DFT results

IrRu in I41/amd; LAK; density of electronic states g(E) within roughly 0.2 eV on either side of the Fermi level: 0.937 states/eV per atom; avg. Fermi velocity v$_{F}$: 6.392 10⁵ m/s
V$_{3}$Ti$_{2}$C$_{4}$ in #12; DFT-PBEsol; density of electronic states g(E) within roughly 0.2 eV on either side of the Fermi level: 0.417 states/eV per atom; shear modulus (VRH average): 162.1 GPa; Hill-averaged Young's modulus: 397.3 GPa; Hill-averaged Poisson ratio: 0.226; longitudinal wave velocity of the polycrystalline aggregate: 9.160 km/s; v$_{t}$ (polycrystal): 5.454 km/s
Zn$_{2}$Ni$_{4}$ScYSr$_{2}$ in #21, same cell size and shape as Sr$_{2}$YScPt$_{4}$Zn$_{2}$; DFT-HSE06; density of electronic states g(E) within roughly 0.2 eV on either side of the Fermi level: 0.487 states/eV per atom
zinc-blende ZnS in F-43m; MS-PBEl; volume: 20.2 Å³ per atom; vs experimental value: volume 19.09 Å³/atom (diffraction)
CdZr$_{4}$SiC$_{2}$ in #187; DFT-PBEsol (remark: without LO-TO splitting); highest-frequency Γ mode without LO–TO splitting: 571 1/cm
AgCuMo$_{6}$ in #200; DFT-r2SCAN; volume: 15.2 Å³ per atom
Sn$_{3}$S$_{2}$Se$_{4}$ in #8; rVV10; lowest ω$_{opt}$(Γ) (< 0 if imaginary): 47.74 1/cm
B11 TiAg in P4/nmm, +2.4% uniaxial strain along [110], other dimensions held; DFT-PBEsol (remark: without LO-TO splitting); highest-frequency Γ mode without LO–TO splitting: 294 1/cm
PbHfSi$_{2}$O$_{8}$ in #119; r²SCAN0+SOC; calculated smallest direct gap: 4.446 eV
TiHf$_{2}$O$_{6}$ in #164; DD-r²SCANH+SOC; calculated smallest direct gap: 4.776 eV
Ga$_{2}$InBN$_{4}$ in #160; SevenNet-l3i5 (machine-learned potential); volume: 11.3 Å³ per atom
Ge$_{3}$C in #156; DFT-PBEsol; density of electronic states g(E) within roughly 0.2 eV on either side of the Fermi level: 0.188 states/eV per atom; avg. Fermi velocity v$_{F}$: 4.813 10⁵ m/s; shear modulus (VRH average): 47.48 GPa; Hill-averaged Young's modulus: 121.8 GPa; elastic stiffness coefficient c$_{11}$: 137.8 GPa; elastic stiffness coefficient c$_{12}$: 62.66 GPa
InSc$_{2}$N$_{3}$ in #164, at a pressure of 2 GPa; PET-MAD-S 1.6+D3(BJ) (machine-learned potential); directionally averaged lattice thermal conductivity κ$_{L}$ at 300 K: 17.29 W/m·K; phonon thermal conductivity perpendicular to the c-axis at 300 K: 18.47 W/m·K; lattice thermal conductivity κ$_{L}$ along c at 300 K: 14.94 W/m·K; isotropic average of the lattice thermal conductivity tensor at 300 K in the absence of isotopic disorder: 17.32 W/m·K
Al$_{5}$GaPAs$_{5}$ in #156, (0001)-plane biaxial strain: +2.4%, cell clamped out of plane; DFT-PBEsol (remark: doubtful); static ε$_{r}$: 12.5
InZn$_{2}$AgO$_{4}$ in #121; DFT-r2SCAN; a-axis lattice constant: 4.758 Å; c-axis length: 9.728 Å; crystal density: 6.296 g/cc; average nearest-neighbor distance: 2.033 Å; shortest In–neighbor distance in the first coordination shell: 2.067 Å; largest In–ligand distance in the first coordination shell: 2.067 Å
CuIrW$_{2}$ in #139; HSE12s; calculated E$_{gap}$: 0.00 eV